Simulation summary

Compound  Symmetry  System  Theory  Remark  Result  measured
ordered RuGe₀.₅Si₀.₅  P2₁  -  r²SCAN  -  atomic volume 14 A^3/atom  -
(101) InTe surface  I4/mcm  10.8 Å thick layer  revTPSS  doubtful: it includes the strain energy of another functional's geometry  specific surface energy 0.4 J m⁻²  -
(0001) InGaO₃ surface  R3̄  19.1 Å thick layer  GGA-PBEsol  -  computed band-gap energy 1.4 eV  bulk InGaO3 (β-Ga2O3 type, C2/m): band gap 3.3 eV (approximate)
face-centered cubic Mg  -  Au substitutional (Au_Mg), 1 of 27 replaced  rSCAN  -  electronic DOS in a window of about ±0.4 eV centered on the Fermi energy 0.436 states/eV per atom  -
MoSeTe  P6₃mc  -  HSE  -  computed band-gap energy 1.0 eV  -
rucklidgeite (PbBi₂Te₄)  R3̄m  sheet, 1 monolayer  rev-vdW-DF2  -  ionisation energy 5.6 eV  -
rock-salt ZrN  Fm-3m  -  GGA-PBEsol  -  atomic volume 12 A^3/atom  volume 11.99 Å³/atom (diffraction)
W4Se7S  R3m  sheet, 1 layer  HSE06@PBE  doubtful  conduction band minimum below the vacuum level 3.1 eV  -
(100) ZrO₂ surface  Pca2₁  7.9 Å thick layer  DFT-LDA  -  conduction band minimum below the vacuum level 4.3 eV  ZrO2 (phase not stated): electron affinity 2.5 eV
(010) InGaAlN₃ surface  Cm  6.5 Å thick layer  GGA-PBEsol  -  specific surface energy 1.8 J m⁻²  -
Si₅C₃Ge₂  Cm  -  r²SCAN  -  mean separation ⟨d⟩ between germanium and its 4 closest neighbors 2.303 angstrom  -
Si3C2Ge  Imm2  (100) surface, 6.4 Å film  MACE-MPA-0 (machine-learned potential)  -  specific surface energy 1.3 J m⁻²  -
Y2LuScO6  R3  -  GGA-PBE  -  CBM effective mass 0.66 m0  -
Sb₂SeTe₂  R3m  sheet, 1 monolayer  PBE+D4  doubtful  conduction band minimum below the vacuum level 4.5 eV  -
(010) PtNiSi₂ surface  Pmc2₁  17.6 Å thick layer  GGA-PBEsol  -  electronic DOS in a window of about ±0.2 eV centered on the Fermi energy 0.438 states/eV per atom  -
(111) fluorite-type Al₂Cu surface  Fm3̄m  16.5 Å thick layer  WC  -  electronic DOS in a window of about ±0.2 eV centered on the Fermi energy 0.422 states/eV per atom  -
CsCl-type TiOs  -  -  GGA-PBEsol  -  electronic DOS in a window of about ±0.2 eV centered on the Fermi energy 0.213 states/eV per atom  -
La5Sb3  P63/mcm  neutral H interstitial, 32-atom cell, La-rich  LAK  doubtful: it includes the strain energy of another functional's geometry  ΔEf -1.1 eV  -
Al6Co2Ni  P-31m  -  AM05  doubtful: it includes the strain energy of another functional's geometry  E_f -0.2 eV/atom  -
SiO₂  -  (001) film, approximately 9 Å thick, with Se on the outermost O sites  HSEsol  -  computed min. direct gap 3.543 eV  -
(100) ordered Mg₀.₅Zn₀.₅F₂ surface  Cmmm  10.1 Å thick layer  PBE0@PBE  -  computed band-gap energy 7.3 eV  -
(112̄0) FeSe surface  P6₃/mmc  5.6 Å thick layer  r²SCAN  doubtful  work function φ 5.0 eV  FeSe (P4/nmm): work function 5.05 eV (on the (001) face, by laser photoemission, on a cleaved crystal)
Sb4S3Se3  Pmc21  -  MACE-MPA-0+D3(BJ) (machine-learned potential)  -  atomic volume 25 A^3/atom  -
(100) HfSiO₄ surface  Pmn2₁  4.5 Å thick layer  MACE-MPA-0+D3(BJ) (machine-learned potential)  -  specific surface energy 1.7 J m⁻²  -
PbSnS₃  R3m  In atom occupying a Pb lattice site (In_Pb), with 14.3% indium and +0.8% equibiaxial strain parallel to (0001) in the ordered crystal's frame  rev-vdW-DF2  -  electronic DOS in a window of about ±0.4 eV centered on the Fermi energy 0.217 states/eV per atom  -
alpha-Ga₄GeO₈  -  Al atom occupying a Ga lattice site (Al_Ga) (6-fold site), 1 of 8 replaced  DFT-LDA  doubtful: it includes the strain energy of another functional's geometry  substitution energy -3.1 eV  -
(100) TaV surface  Cmmm  6.4 Å thick layer  GGA-PBEsol  -  computed band-gap energy 0.0 eV  -
SrPtGe₃  I4mm  -  GGA-PBEsol  -  electronic DOS in a window of about ±0.2 eV centered on the Fermi energy 0.320 states/eV per atom  -
(101̄0) SrCu₄As₂ surface  R3̄m  6.1 Å thick layer  GGA-PBE  -  average nearest-neighbour interatomic distance 2.492 angstrom; slab thickness between the outermost nuclei 6.579 angstrom; separation of the closest pair of atoms 2.344 angstrom  -
SiSe2  Ibam  Cl substituting for Se, 25% Cl  GGA-PBE  -  net μ_spin per cell 1 μ_B; largest single-site spin moment (m_max) 0.227 μ_B  -
AgCu₂Sn  Cmcm  neutral Sn vacancy (V_Sn), 32-atom cell, chemical potentials of the pure elements  PET-MAD-S 1.6 (machine-learned potential)  -  ΔEf 1.2 eV  -
(101) SrNi₂As₂ surface  I4/mmm  7.7 Å thick layer  GGA-PBE  -  specific surface energy 0.7 J m⁻²  -